* RuAl in No. 141, in the RuPt lattice: HSE12s+SOC calculated band gap E_g 0.00 eV; vs observed: unstrained RuAl (Pm-3m): band gap 0 eV (metallic, no gap)
* AlBiSe3 in No. 12: SCAN0 calculated band gap E_g 2.35 eV
* NaCaHgSb in No. 216: r²SCAN+rVV10 calculated band gap E_g 0.71 eV
* SnGe3SeTe3 in Pm, -1% biaxial strain in the (001) plane: r²SCAN+rVV10 calculated band gap E_g 0.18 eV
* Mg2Ge4Te2SSe3 in No. 8: HSEsol calculated band gap E_g 0.60 eV
* Cs2AgAuTiS4 in No. 21: PBEsol+DMFT calculated band gap E_g 1.38 eV
* Al2PAs in Pmc21, +1% uniaxial strain along [100]: HSE06 calculated band gap E_g 2.39 eV
* Ag2ZnSiSe3S in P1: HSE06 calculated band gap E_g 2.17 eV
* AlHF2 in No. 15: rMGGAC calculated band gap E_g 6.69 eV
* CaSn2Te3 in No. 164: DD-RSH-CAM calculated band gap E_g 0.84 eV
* VCl2 in No. 12, strained +1.5% in shear between [010] and [001]: HSE06+D3(BJ) calculated band gap E_g 4.09 eV
* Ga5AlP4As2 in No. 156, under uniaxial strain of +2% in the [11-20] direction: M06-SX calculated band gap E_g 1.14 eV
* AgPO3 in C2/m, on the lattice of AgAsO3: evGW0@r²SCAN calculated band gap E_g 2.42 eV
* CdAuSn in F-43m, on the lattice of AgAuSn: HSE06 calculated band gap E_g 0.00 eV
* Zn5S4Te in No. 160: M06 calculated band gap E_g 1.65 eV
* RbMgInBr6 in No. 149: B3PW91 calculated band gap E_g 4.31 eV
* Cs2KLa3Te6 in No. 12: HISS calculated band gap E_g 2.49 eV
* TaMoAs2 in No. 44, (100) in-plane biaxial strain of -2%: PBEsol calculated band gap E_g 0.00 eV
* Zn2ZrO4 in No. 74: HISS calculated band gap E_g 4.83 eV
* Ca3PbS4 in No. 123, under 8 GPa: MS1 calculated band gap E_g 1.05 eV
* MnTe in No. 36: LDA (VWN) calculated band gap E_g 1.00 eV; vs observed: MnTe (P63/mmc): band gap 1.27 eV
* BaZn2AlGe in No. 44: HSE06 calculated band gap E_g 0.00 eV
* TiMo in No. 227: HSE06 calculated band gap E_g 0.00 eV
* ZnO2 in Pa-3, -3% biaxial strain in the (001) plane: HSE06 calculated band gap E_g 4.37 eV; vs observed: ZnO2 (Pa-3): band gap 4.6 eV (nanostructure, optical absorption)
* TlSrFCl2 in No. 11, in the TlCdFCl2 lattice: LDA calculated band gap E_g 3.96 eV
* A15 Cr3Pt: PBEsol calculated band gap E_g 0.00 eV
* Sn4SiGe3Se12 in No. 1: evGW0@PBEsol calculated band gap E_g 1.69 eV
* LiIBr2 in No. 194: HSE06 calculated band gap E_g 1.89 eV
* Al2Ga2AsSb3 in No. 25: HSE06 calculated band gap E_g 0.90 eV
* LuZrZn6 in No. 187: r²SCAN calculated band gap E_g 0.00 eV
* C5N4 in R3c, at 2 GPa: r²SCAN+D4 calculated band gap E_g 5.89 eV
* K2AlH5 in No. 123: LDA calculated band gap E_g 1.85 eV